First-principles data

RhCu5, thin film exposing the (010) face, about 7 Å thick, with Pt for the outermost Cu / HSE12s / calculated band gap 0.00 eV
KTlS(100) surface (P2_1/m), 11.1 Å film / r2SCAN / specific surface energy 0.19 J m⁻²
germanium diiodide (GeI2) (R-3m), neutral V_Ge (site 1 of 2), 36-atom cell / r²SCAN+rVV10 / calculated maximum bandgap in the neighbourhood of the Fermi energy 2.136 eV / calculated E_gap (HOMO-LUMO) 0.000 eV [measured: undoped GeI2 (P-3m1): band gap = 2.59 eV (optical measurement)]
TaPdTe2 (P2_1/c) / LDA (VWN) / average DOS within approximately ±0.4 eV of the Fermi level 0.436 states/eV per atom
zinc-blende ZnS, B dopant on a Zn site, 1 in every 27 substituted / MACE-MPA-0 (machine-learned potential) / substitutional energy 2.27 eV
SnZnSSe, Cd_Zn in a sheet, 1 in 9 / r2SCAN (remark: doubtful) / ionization energy 5.86 eV
Sr4In2Ga(10-11) surface (R-3m), 4.8 Å film / PBEsol / average DOS within approximately ±0.2 eV of the Fermi level 1.603 states/eV per atom
BaMg2FeH8 (P-3m1), Ga_Mg, 1 in 6 / HSE06 (remark: doubtful) / total spin magnetic moment of the cell 0.000 μ_B / max. atomic spin moment ms 0.000 μ_B
Ni6In2N (P4/mmm), neutral H_i, 36-atom cell / PBEsol / average DOS within approximately ±0.4 eV of the Fermi level 0.701 states/eV per atom
TaW3S5Se3 (Pm) / GFN1-xTB (tight binding) (remark: doubtful: the cell's symmetry or starting geometry may have kept it from a lower structure) / average DOS within approximately ±0.4 eV of the Fermi level 0.335 states/eV per atom
CaTi2O4-type magnesium aluminum oxide, Co_Mg, 1 in 6 / HSE06 / cell length a 2.771 Å / lattice parameter b 9.166 Å / cell parameter along the c axis 9.375 Å / mean distance between the dopant and its 6 nearest neighbours 2.140 Å / lattice volume change on a per-atom basis 0.206 %
Mg4CuGa (C2/c), (001) surface, 7.2 Å film / HSE06 / average DOS within approximately ±0.2 eV of the Fermi level 0.358 states/eV per atom